LaFe₂SiC in Cmcm by r2SCAN meta-GGA → total magnetic moment per atom 0.00 Bohr magnetons per atom
Sc₆C₃S in P2₁/m by r2SCAN meta-GGA → total magnetic moment per atom 0.08 Bohr magnetons per atom
CaEuPd₄Tl₂ in P-6m2 by r2SCAN meta-GGA → total magnetic moment per atom 0.88 Bohr magnetons per atom
Li₃VSiO₄(CO₃) in P2₁/m by r2SCAN+U → total magnetic moment per atom 0.00 Bohr magnetons per atom
Ti₈MoAl₂ in C2/m by r2SCAN meta-GGA → total magnetic moment per atom 0.00 Bohr magnetons per atom
Na₃Mn₂CrTe₆ in C2/m by r2SCAN+rVV10 → total magnetic moment per atom 0.92 Bohr magnetons per atom
MnFe₂Ni₉ in P4/mmm by r2SCAN meta-GGA → total magnetic moment per atom 1.36 Bohr magnetons per atom
UCuP₂ in I4/mmm by r2SCAN meta-GGA → total magnetic moment per atom 0.57 Bohr magnetons per atom [experiment: saturation moment per atom = 0.245 μB (single crystal, magnetisation)]
CsAgTcF₆ in P-31c by r2SCAN meta-GGA → total magnetic moment per atom 0.00 Bohr magnetons per atom
MnFe₆Ge₆ in P6/mmm by r2SCAN meta-GGA → total magnetic moment per atom 1.32 Bohr magnetons per atom
Eu₈In₃ in P-1 by r2SCAN meta-GGA → total magnetic moment per atom 5.18 Bohr magnetons per atom
Hf₂CoNi₉ in P4/mmm by r2SCAN meta-GGA → total magnetic moment per atom 0.36 Bohr magnetons per atom
ZrICl2 in Cmcm by r2SCAN+rVV10 → total magnetic moment per atom 0.00 Bohr magnetons per atom
Na₃Cr₃VO₈ in C2 by r2SCAN+U → total magnetic moment per atom 0.00 Bohr magnetons per atom
Rb₂Pa₂S₅ in Cmce by r2SCAN+rVV10 → total magnetic moment per atom 0.22 Bohr magnetons per atom
NbRh in Pmma by r2SCAN meta-GGA → total magnetic moment per atom 0.00 Bohr magnetons per atom
Ba(O₂)₂ in C2 by r2SCAN meta-GGA → total magnetic moment per atom 0.00 Bohr magnetons per atom
SrCuO₂(O₂) in P-1 by r2SCAN meta-GGA → total magnetic moment per atom 0.00 Bohr magnetons per atom
Mn₄OF₆ in P6₃mc by r2SCAN+U → total magnetic moment per atom 0.00 Bohr magnetons per atom
Ni₅Pt₄Cu₄ in I4/m by r2SCAN meta-GGA → total magnetic moment per atom 0.37 Bohr magnetons per atom
La₂MnRhSi₄ in Amm2 by r2SCAN meta-GGA → total magnetic moment per atom 0.00 Bohr magnetons per atom
Sr2NiTeO6 in P21/c by r2SCAN+U → total magnetic moment per atom 0.00 Bohr magnetons per atom
CePtAl₅ in P4/mmm by r2SCAN meta-GGA → total magnetic moment per atom 0.00 Bohr magnetons per atom
TlRuBr₆ in C2/m by r2SCAN+rVV10 → total magnetic moment per atom 0.00 Bohr magnetons per atom